beta-MoSi2 in P6222
functional: PBEsol
volume: 13.2 Å³/atom
experimental value: MoSi2 (I4/mmm): volume = 13.42 Å³/atom (diffraction)

MnCo2Pb intermetallic in Fm-3m
functional: PBEsol
net moment: 1.27 μB/atom

Rh2CoPtAl4 intermetallic in R-3m, +1% biaxial strain in the (0001) plane
functional: HISS
net moment: 0.23 μB/atom

ScB3N4 in Amm2, Ima2 order
functional: PBEsol
median energy of the optical transitions: 3.925 eV

AlIn4P3As2 in I-4m2, on the lattice of In4AlP3Sb2
functional: PBEsol
shear modulus (Hill average): 30.33 GPa
Young's modulus (Hill average): 72.93 GPa
elastic constant C11: 86.15 GPa
elastic constant C12: 10.28 GPa
elastic constant C13: 26.58 GPa
elastic constant C33: 68.49 GPa

Cu9Zn2 intermetallic in C2/m
functional: MACE-MPA-0 (machine-learned potential)
energy of formation: -0.05 eV/atom

double perovskite AlLiK2H6
functional: PBEsol
onset of strong absorption (10 per μm): 4.843 eV
reflectance at 589 nm: 11.80 %
refractive index at 589 nm: 2.047
extinction coefficient at 589 nm: 0.000
refractive index at 193 nm: 1.832
extinction coefficient at 193 nm: 1.951

TiCaAs2O8 in C2/m
functional: HSE06
theoretical band gap: 3.86 eV

BaSrPdAg3Ga4 in I212121, +4.5% uniaxial strain along [001], other dimensions held
functional: r2SCAN+D3(BJ)-ATM
theoretical band gap: 0.00 eV

SnSiCo6Ge4 in P6/mmm
functional: WC
remark: doubtful
density of states within about 0.4 eV of the Fermi level: 0.552 states/eV per atom

C4H5N3O5 in P-1, -1.5% biaxial strain in the (001) plane
functional: HSE06+D3
lattice constant a: 6.102 Å
lattice constant b: 6.811 Å
lattice constant c: 8.429 Å
density: 1.791 g/cm³
mean distance to the nearest neighbour: 1.137 Å
shortest distance from O to its first shell of neighbours: 0.970 Å
experimental value: C4H5N3O5 (P-1): a = 6.302, b = 6.923, c = 8.233 Å (single crystal, 170 K, single-crystal X-ray diffraction, on the paper's own axes)

MoHf2C2N in Imm2
functional: PBEsol
volume: 11.3 Å³/atom

Nb2PtS4Se2 in C2/m, -1.2% biaxial strain in the (010) plane
functional: rVV10
density of states within about 0.2 eV of the Fermi level: 0.188 states/eV per atom
energy relative to the unstrained cell: 2.196 meV/atom
mean in-plane stress, positive in tension: -1.452 GPa

Fr2CuCl5 in P4/mmm
functional: PBEsol
spin polarisation near the Fermi level: 43.86 %
largest spin moment on one atom: 0.288 μB

SrMnZn3 intermetallic in Pm-3m
functional: PBEsol
remark: not the ground state
net moment: 0.00 μB/atom

PbCd3S3Se in P4/mmm
functional: r2SCAN
energy of formation: -0.62 eV/atom